Simulation summary

Task: estimate the mBJ result for Al substituting for In (site 4 of 4) in In4P3As (R3m) (1 in 16).
Answer: calculated widest gap near the Fermi level 1.194 eV and calculated gap between filled and empty levels 1.194 eV

Q: What does PBE0@PBE give for the point defect V_O^{0} in cristobalite-type boron arsenate (30 atoms per supercell)?
A: The calculated widest gap near the Fermi level is 5.790 eV and the calculated gap between filled and empty levels is 5.790 eV.

Task: estimate the r²SCAN result for the point defect Ge_Sn^{0} in ordered Sn0.125Si0.375Ge0.5 (P-4m2) (32 atoms per supercell).
Answer: calculated widest gap near the Fermi level 0.489 eV and calculated gap between filled and empty levels 0.489 eV

Q: What does r²SCAN+rVV10 give for the point defect Br_O (site 1 of 4) in ordered LuTa0.5Nb0.5O4 (P2) (1 of 16 replaced)?
A: The calculated widest gap near the Fermi level is 3.209 eV and the calculated gap between filled and empty levels is 0.763 eV.

Task: estimate the LAK result for a neutral Pb interstitial in BaPbF6 (R-3m) (under +1.6% of biaxial strain in the (0001) plane, 24-atom cell).
Answer: calculated widest gap near the Fermi level 3.030 eV and calculated gap between filled and empty levels 3.030 eV

Q: What does HSE06 give for the point defect Sn_As (site 5 of 5) in Ga3Al3PAs5 (P3m1) (with 6.67% tin)?
A: The calculated widest gap near the Fermi level is 0.643 eV and the calculated gap between filled and empty levels is 0.000 eV.

Task: estimate the HSE06 result for the point defect O_i^{0} in wurtzite magnesium oxide (P6_3mc) (48 atoms per supercell).
Answer: calculated widest gap near the Fermi level 5.213 eV and calculated gap between filled and empty levels 5.213 eV
In experiments on undoped MgO (rock salt, Fm-3m), the band gap is 7.83 eV.

Q: What does RPBE give for the point defect Si_Ti^{0} in TiSi2O6 (C2) (36 atoms per supercell)?
A: The calculated widest gap near the Fermi level is 4.115 eV and the calculated gap between filled and empty levels is 4.115 eV.

Task: estimate the mBJ result for the point defect Al_Cd in wurtzite cadmium sulfide (P6_3mc) (1 of 18 replaced).
Answer: calculated widest gap near the Fermi level 2.569 eV and calculated gap between filled and empty levels 0.000 eV
Experiment gives undoped CdS (hexagonal, P63mc) a band gap of 2.42 eV.

Task: estimate the HSE06@PBE result for zirconia (Pnma).
Answer: calculated widest gap near the Fermi level 6.196 eV and calculated gap between filled and empty levels 6.196 eV
Measurements on ZrO2 (phase not stated) find a band gap of 5.8 eV.

Task: estimate the HSE03 result for the point defect Br_S in ordered GaTe0.25Se0.5S0.25 (P3m1) (1 of 4 replaced) (remark: doubtful).
Answer: calculated widest gap near the Fermi level 0.657 eV, net spin moment of the cell 0.000 μB and largest spin moment on one atom 0.000 μB

Q: What does HSEsol give for LaYO3 (P-3m1)?
A: The calculated widest gap near the Fermi level is 5.071 eV and the calculated gap between filled and empty levels is 5.071 eV.

Q: What does HSE06 give for W3MoTe8 (P-6m2)?
A: The calculated widest gap near the Fermi level is 1.175 eV and the calculated gap between filled and empty levels is 1.175 eV.

Task: estimate the HSE06 result for anhydrite (CaSO4) (Cmcm).
Answer: calculated widest gap near the Fermi level 8.092 eV and calculated gap between filled and empty levels 8.092 eV

Q: What does r²SCAN give for Cd2SnO4 (Fd-3m)?
A: The calculated widest gap near the Fermi level is 0.764 eV and the calculated gap between filled and empty levels is 0.764 eV.

Q: What does PBE0@PBE give for SiGe (Imm2)?
A: The calculated widest gap near the Fermi level is 1.526 eV and the calculated gap between filled and empty levels is 1.526 eV.
When Si0.5Ge0.5 (alloy, amorphous) is measured, the optical gap is 1.45 eV (film, hydrogenated a-Si,Ge:H, about 50 at.% Ge, glow discharge, Tauc plot).

Q: What does PBEsol give for the point defect H_i^{0} in ordered Ge0.25Si0.75 (P1) (24 atoms per supercell)?
A: The calculated widest gap near the Fermi level is 0.325 eV and the calculated gap between filled and empty levels is 0.000 eV.

Task: estimate the PBE0@PBE result for CdIn2O4 (I41/amd).
Answer: calculated widest gap near the Fermi level 3.022 eV and calculated gap between filled and empty levels 3.022 eV

Q: What does LDA give for the point defect O_i^{0} in low cristobalite (silica) (24 atoms per supercell)?
A: The calculated widest gap near the Fermi level is 4.507 eV and the calculated gap between filled and empty levels is 4.507 eV.
In the lab, undoped SiO2 (quartz, P3121) shows a band gap of 9.0 eV (approximate).

Q: What does PW91 give for the point defect Bi_Mn in Rb2MnS2 (Ibam) (1 of 6 replaced) (remark: not the ground state; doubtful)?
A: The calculated widest gap near the Fermi level is 0.514 eV.

Task: estimate the vdW-DF-cx result for a neutral Cd-on-Sn antisite (site 1 of 2) in Cu2Cd3Sn3O8 (C2) (32-atom cell).
Answer: calculated widest gap near the Fermi level 0.530 eV and calculated gap between filled and empty levels 0.530 eV

Task: estimate the HSE06@PBE result for TlSbPF (R3m).
Answer: calculated widest gap near the Fermi level 0.942 eV and calculated gap between filled and empty levels 0.942 eV

Task: estimate the r²SCAN result for Zr substituting for Nb (site 2 of 2) in LaYNb2O8 (C2) (10% Zr).
Answer: calculated widest gap near the Fermi level 4.023 eV and calculated gap between filled and empty levels 0.025 eV

Task: estimate the r²SCAN result for a neutral H interstitial in calcite-type GaBO3 (R-3c) (40-atom cell).
Answer: calculated widest gap near the Fermi level 4.923 eV and calculated gap between filled and empty levels 0.000 eV

Q: What does HSE06 give for the point defect Tl_Cd in a sheet of cadmium iodide (1 of 12 replaced)?
A: The calculated widest gap near the Fermi level is 2.081 eV, the calculated gap between filled and empty levels is 0.607 eV, the net spin moment of the cell is 1 μB and the largest spin moment on one atom is 0.257 μB.

Q: What does HSE06 give for Fe substituting for Mn (site 1 of 2) in Mn3O4 (I41/amd) (1 in 12)?
A: The calculated widest gap near the Fermi level is 0.835 eV, the calculated gap between filled and empty levels is 0.779 eV, the net spin moment of the cell is 13 μB and the largest spin moment on one atom is 4.425 μB.

Task: estimate the PBEsol result for MgZn5O6 (Cm).
Answer: calculated widest gap near the Fermi level 1.041 eV and calculated gap between filled and empty levels 1.041 eV

Task: estimate the HSE06@PBE result for ordered W0.75Mo0.25S0.5Se1.5 (P3m1).
Answer: calculated widest gap near the Fermi level 1.115 eV and calculated gap between filled and empty levels 1.115 eV

Task: estimate the LDA result for a neutral Pb vacancy in PbCdSeTe (R3m) (under +3% of biaxial strain in the (0001) plane (on the ordered crystal's own axes), 28-atom cell).
Answer: calculated widest gap near the Fermi level 0.478 eV and calculated gap between filled and empty levels 0.000 eV

Q: What does PBEsol0 give for SrCu2O2 (I41/amd)?
A: The calculated widest gap near the Fermi level is 3.963 eV and the calculated gap between filled and empty levels is 3.963 eV.
As measured, it has a band gap of 3.3 eV (298 K).

Task: estimate the HSE06@PBE result for CdI2-type magnesium bromide (biaxially strained by -0.5% in the (0001) plane).
Answer: calculated widest gap near the Fermi level 5.626 eV and calculated gap between filled and empty levels 5.626 eV
Experimentally, unstrained MgBr2 (P-3m1) has a band gap of 8.2 eV.

Q: What does HSE06 give for KLaSiS4 (P2_1/m)?
A: The calculated widest gap near the Fermi level is 3.608 eV and the calculated gap between filled and empty levels is 3.608 eV.